Computed values

VZrS3Te [P3m1], on the lattice of HfZrS3Te; rVV10; lowest optical phonon at the zone centre (negative if imaginary): 19.56 cm⁻¹
RuCd2 [P4/mmm]; DFT-HSE06; lowest optical phonon at the zone centre (negative if imaginary): 72.34 cm⁻¹
ordered Na0.5Li1.5Se [#115]; PBEsol+D3; energy of formation: -1.23 eV per atom
Mg2 Pb1 Se1 Sn1 Te3 [#6]; DFT-PBEsol (remark: without LO-TO splitting); top optical phonon: 260 cm⁻¹
NaBrCl2 [R-3m]; DFT (LDA) (remark: doubtful: the cell is unstable against strain in DFT); elastic constant C11: 17.45 GPa; elastic constant C12: 33.43 GPa; elastic constant C13: 14.49 GPa; elastic constant C33: 21.92 GPa; elastic constant C44: 11.85 GPa
Co3PtSi8 (cobalt platinum silicide) [#221]; PET-OMat-S (machine-learned potential); volume: 13.7 Å³ per atom
MgZn4Se5 [I-4m2], -4.5% biaxial strain in the (001) plane, other dimensions held; LDA+U; computed band gap: 1.96 eV
intermetallic HfIr2Cu [#139]; TM (remark: doubtful: it includes the strain energy of another functional's geometry); energy of formation: -0.47 eV per atom
Ag2 Mg1 Se4 Si1 [#121], uniaxial [001] strain of +3%; N12-SX; volume: 25.4 Å³ per atom
Y6LuScO2 [Fm-3m]; MACE-MPA-0 (machine-learned potential); lowest optical phonon at the zone centre (negative if imaginary): 34.78 cm⁻¹
As1 Ca2 Li2 P1 [#115]; DFT-PBEsol (remark: doubtful); mean electron mass: 0.61 electron masses
CsRbK2Br4 [P2/m]; DFT-r2SCAN; volume: 40.5 Å³ per atom
intermetallic IrNiSn4 [#166]; DFT-r2SCAN; volume: 20.8 Å³ per atom
rhombohedral boron monosulfide; mBEEF (remark: doubtful: it includes the strain energy of another functional's geometry); energy of formation: -0.46 eV per atom
Ca1 Cl1 F1 [#166]; SevenNet-0+D3(BJ) (machine-learned potential); volume: 20.6 Å³ per atom [experiment: Ca1 Cl1 F1 (P4/nmm): volume = 17.23 Å³/atom (diffraction)]
intermetallic ScPtPd2 [#123]; DFT-r2SCAN; energy of formation: -0.97 eV per atom
Ba3AlO5 (barium aluminum oxide) [#140]; DFT-HSE06; density of states within about 0.4 eV of the Fermi level: 0.566 states/eV per atom
Ru4Al3Ge (ruthenium aluminum germanide) [#47]; SCAN+rVV10; density of states within about 0.2 eV of the Fermi level: 0.646 states/eV per atom
Cs2 I4 S1 [#139]; DFT-HSE06; volume: 53.3 Å³ per atom
TaNb2C2 (tantalum niobium carbide) [#166]; r2SCAN+D3(BJ)+SOC; density of states within about 0.2 eV of the Fermi level: 0.330 states/eV per atom
intermetallic SrAgIn [#44], biaxially strained by -2.25% in the (001) plane, cell otherwise fixed; DFT-PBEsol; density of states within about 0.2 eV of the Fermi level: 0.566 states/eV per atom; energy relative to the unstrained cell: 9.403 meV/atom; mean in-plane stress, positive in tension: -2.651 GPa
yttrium sesquioxide [#167]; DFT-PBEsol; shear modulus (Hill average): 64.72 GPa; Young's modulus (Hill average): 169.3 GPa; elastic constant C11: 269.9 GPa; elastic constant C12: 136.9 GPa; elastic constant C13: 94.81 GPa; elastic constant C33: 177.4 GPa [experiment: Y2O3 (Ia-3): shear modulus = 65 GPa, Young's modulus = 174 GPa (ceramic)]
intermetallic InY2Ag [#123]; PET-MAD-S 1.6 (machine-learned potential); energy of formation: -0.49 eV per atom
L10 TaIr; DFT-r2SCAN; density: 19.57 g/cm³; mean distance to the nearest neighbour: 2.796 Å; lattice constant a: 2.868 Å; lattice constant c: 3.849 Å; mean distance from the Ta site to its 12 nearest neighbours: 2.820 Å